YSi₂TaO₈ (space group I4̄m2) / DFT (PBEsol) / lattice parameter along the a axis 6.665 Å / length of lattice vector c 5.934 Å
ordered chalcopyrite zinc tin phosphide, Sb incorporated on the Sn sublattice, 1 in 8 / DFT (r2SCAN) / lattice parameter along the a axis 5.665 Å / length of lattice vector c 11.33 Å / avg. dopant–NN distance (4 neighbors) 2.609 Å / relative variation of the volume per atom 0.685 %
ordered Hf₀.₄Ti₀.₆N (space group R3̄m), C incorporated on the N sublattice (next to 6 Hf), 6.67% C / DFT (PBE) / lattice parameter along the a axis 3.107 Å / length of lattice vector c 37.80 Å / avg. dopant–NN distance (6 neighbors) 2.235 Å / relative variation of the volume per atom 0.549 %
Cu₂FeGeS₄ (space group Fmm2) / DFT (PBE) / lattice parameter along the a axis 7.545 Å / b lattice parameter 7.547 Å / length of lattice vector c 10.62 Å
theta-Al2O3 (space group C2/m), N substituting for O (site 2 of 3), 1 in 18 / DFT (PBEsol) / lattice parameter along the a axis 11.92 Å / b lattice parameter 2.933 Å / length of lattice vector c 5.609 Å / avg. dopant–NN distance (3 neighbors) 1.850 Å / relative variation of the volume per atom 0.911 %
CuPt-type In₀.₅Al₀.₅P / DFT (PBE) / lattice parameter along the a axis 4.049 Å / length of lattice vector c 19.88 Å / volumetric mass density 3.597 g cm⁻³ / avg. NN distance r_NN 2.428 Å / average distance from In to its 4 nearest neighbors 2.540 Å
CaZn₅ (space group P6/mmm) / DFT (PBEsol) / lattice parameter along the a axis 5.299 Å / length of lattice vector c 4.148 Å / volumetric mass density 6.042 g cm⁻³ / avg. NN distance r_NN 2.657 Å / average distance from Zn to its 6 nearest neighbors 2.592 Å [lab value: a = 5.42 Å (hP6)]
LiRuSn₄ (space group I4/mcm) / DFT (PBE) / lattice parameter along the a axis 6.719 Å / length of lattice vector c 11.30 Å [lab value: a = 6.626, c = 11.17 Å (diffraction)]
HgZn₂S₃ (space group P6₃mc), In incorporated on the Hg sublattice, 1 in 6 / DFT (PBE) / lattice parameter along the a axis 3.959 Å / length of lattice vector c 19.80 Å / avg. dopant–NN distance (4 neighbors) 2.517 Å / relative variation of the volume per atom 0.879 %
chalcopyrite copper gallium diselenide, Pb incorporated on the Cu sublattice, under +0.75% of biaxial strain in the (001) plane, 1 in 8 / DFT-LDA / lattice parameter along the a axis 5.566 Å / length of lattice vector c 11.23 Å / avg. dopant–NN distance (4 neighbors) 2.855 Å / relative variation of the volume per atom 3.351 %
CaPbF₄ (space group P2₁/m) / DFT (PBEsol) (remark: doubtful) / lattice parameter along the a axis 6.201 Å / b lattice parameter 3.759 Å
TaVC (space group P3m1), N incorporated on the C sublattice, 1 in 9 / DFT (PBE) / lattice parameter along the a axis 3.020 Å / length of lattice vector c 4.728 Å / avg. dopant–NN distance (6 neighbors) 2.110 Å / relative variation of the volume per atom -0.428 %
ordered GaP₀.₂As₀.₈ (space group R3m), Hg incorporated on the Ga sublattice (site 3 of 5), 1 in 15 / DFT (PBE) / lattice parameter along the a axis 4.039 Å / length of lattice vector c 49.72 Å / avg. dopant–NN distance (4 neighbors) 2.592 Å / relative variation of the volume per atom 1.319 %
V2PAsS6 (space group Cm) / PBE+D3(BJ) / lattice parameter along the a axis 5.964 Å / b lattice parameter 10.64 Å / length of lattice vector c 6.452 Å / volumetric mass density 3.445 g cm⁻³ / avg. NN distance r_NN 2.226 Å / lattice parameter β (conventional cell) 109.5 deg
Hf₂W₂C₃ (space group R3̄m) / DFT (PBE) / lattice parameter along the a axis 3.166 Å / length of lattice vector c 30.94 Å
PtSTe (space group P3m1) / PBE+D3(BJ) / lattice parameter along the a axis 3.838 Å / length of lattice vector c 4.729 Å